First-principles data

Within r2SCAN, Ag2In in P63/mmc is found to have an average volume per atom of 19 Å³/atom.

AgGaSeTe in P-6m2, No. 187 was studied in PBE+D3(BJ), where its average volume per atom equals 28 Å³/atom.

SrMgO2 in R-3m (at 4 GPa) was studied in PET-MAD-S 1.6 (machine-learned potential), where its average volume per atom equals 13 Å³/atom.

YScSi2O7 in C2, No. 5 (biaxially strained by +1.5% in the (001) plane) was studied in PBE, where its average volume per atom equals 13 Å³/atom.

cubic TiC (pressurized to 8 GPa) was studied in PBEsol, where its average volume per atom equals 10 Å³/atom. Experiment gives TiC (Fm-3m) at ambient pressure a volume of 10.13 Å³/atom (diffraction).

VMo4Si10 in I4/mmm, No. 139 (+1.6% [001] uniaxial strain) was studied in SCAN, where its average volume per atom equals 13 Å³/atom.

Within PET-MAD-S 1.6+D3(BJ) (machine-learned potential), InGaSSe in P-6m2, No. 187 (biaxially strained by +1% in the (0001) plane) is found to have an average volume per atom of 25 Å³/atom.

Within PET-OMat-S (machine-learned potential), ScTaMnCo in P4mm is found to have an average volume per atom of 15 Å³/atom.